TiNb$_5$Al$_2$C$_4$ (space group P$\bar{3}$m1, no. 164), neutral Ti-on-Al antisite, supercell size: 48 atoms; DFT (PBEsol); density of electronic states g(E) within roughly 0.4 eV on either side of the Fermi level 0.351 states/eV per atom
BaAgAlGe$_2$ (space group I$\bar{4}$m2, no. 119); DFT-LDA; density of electronic states g(E) within roughly 0.4 eV on either side of the Fermi level 0.366 states/eV per atom
Ga$_2$AsBi (space group I$\bar{4}$2d, no. 122); PBEsol+D3(BJ); Hill shear modulus 30.64 GPa; modulus of elasticity (Hill average) 78.52 GPa; elastic stiffness constant C$_{11}$ 88.43 GPa; elastic stiffness constant C$_{12}$ 45.06 GPa; elastic stiffness constant C$_{13}$ 46.35 GPa
zinc-blende boron phosphide (space group F$\bar{4}$3m, no. 216); DFT (PBEsol); mean atomic volume 11.6 Å3/atom [lab value: volume = 11.77 Å³/atom (diffraction)]
elemental silver (Ag), (311) facet, film 12.2 angstroms in thickness; HSE06 hybrid DFT; work function Φ 4.09 eV [lab value: Ag (Fm-3m): work function = 4.64 eV]
ScSbS$_3$ (space group P2$_1$/m, no. 11); PET-MAD-S 1.6+D3(BJ) (machine-learned potential); Hill shear modulus 19.31 GPa; modulus of elasticity (Hill average) 49.20 GPa; ν$_H$ 0.274
Cu2MoCl6 (space group R3), sheet, 1 layer; vdW-DF2; density of electronic states g(E) within roughly 0.2 eV on either side of the Fermi level 0.565 states/eV per atom; near-E$_F$ spin polarization 100 %; largest atomic spin magnetic moment 1.726 μB
Gd$_2$ZnO$_4$ (space group C2/m, no. 12); SOGGA11; largest atomic spin magnetic moment 6.780 μB
NaCoNi$_2$O$_6$ (space group C2/m, no. 12), neutral O-site vacancy (site 1 of 2), supercell size: 30 atoms; HSE06 hybrid DFT; computed largest energy gap near the Fermi level 1.307 eV; computed energy of the lowest unoccupied state relative to the highest occupied state 1.307 eV
Ta3Mo (space group Fm-3m), neutral Ta vacancy (next to 8 Ta), 32-atom cell; DFT (PBEsol); density of electronic states g(E) within roughly 0.4 eV on either side of the Fermi level 1.071 states/eV per atom
PbMgAsO$_4$Cl (space group C2/c, no. 15); DFT (PBEsol); mean atomic volume 15.9 Å3/atom
CdZn$_3$STe$_3$ (space group Pm, no. 6); DFT-LDA; computed largest energy gap near the Fermi level 0.831 eV; computed energy of the lowest unoccupied state relative to the highest occupied state 0.831 eV
Hf$_4$RuZn$_3$ (110) (space group P4/mmm, no. 123), film 4.6 angstroms in thickness; HSE06 hybrid DFT; work function Φ 4.22 eV
Au$_{12}$In$_3$Bi (space group Amm2, no. 38), neutral Au-site vacancy (site 4 of 7), 32-atom supercell, referenced to the pure elements; HSE06 hybrid DFT (remark: doubtful: it includes the strain energy of another functional's geometry); formation energy E$_f$ 0.39 eV
Mg$_5$AgSn$_4$ (space group P4/mmm, no. 123), neutral Mg-on-Sn antisite (site 1 of 2), supercell size: 40 atoms; PBEsol+D3(BJ); density of electronic states g(E) within roughly 0.4 eV on either side of the Fermi level 0.421 states/eV per atom
Au$_5$Ag$_4$In$_2$ (100) (space group Pbam, no. 55), film 10.5 angstroms in thickness; DFT (PBEsol); work function Φ 4.71 eV
MgCdZn$_2$O$_4$ (space group Pm, no. 6); HSE06@PBE; computed largest energy gap near the Fermi level 2.423 eV; computed energy of the lowest unoccupied state relative to the highest occupied state 2.423 eV
CrMnRuSb (space group F-43m); PBEsol+DMFT; maximum PM-phase persistent d-shell moment 3.699 μB; largest unscreened (instantaneous) d-shell local moment 3.828 μB
Mg3BN3 (space group P63/mmc), Sb substituting for B, 1 in 6; DFT (PBEsol); substitutional energy 4.49 eV
Mg$_2$ZnS$_2$Se (space group I4mm, no. 107); DFT (PBEsol) (remark: doubtful); hole effective mass (harmonic mean over directions) 0.548 m₀
Mg$_5$S$_3$Se$_2$ (space group Immm, no. 71); r2SCAN meta-GGA (remark: doubtful); effective mass of electrons 0.33 m₀
FrScSe2 (space group P63/mmc), (11-20) surface, 6.0 Å film; vdW-DF2; IP 4.02 eV
AcAt$_3$ (0001) (space group P6$_3$/m, no. 176), film 12.3 angstroms in thickness; HSE06 hybrid DFT; computed band gap 3.13 eV
WTi2C2Si (space group P63/mmc), Sn substituting for Si, 1 in 8; HSEsol; density of electronic states g(E) within roughly 0.4 eV on either side of the Fermi level 0.354 states/eV per atom